DFT (r2SCAN) predicts that orthorhombic LuFeO3 (space group Pnma) has a cell volume per atom of 10.9 Å3/atom. In the lab, it shows a volume of 10.94 Å³/atom (diffraction).
r2SCAN+rVV10 gives BaCu2ZrS4 (space group P2221) a cell volume per atom of 24.8 Å3/atom.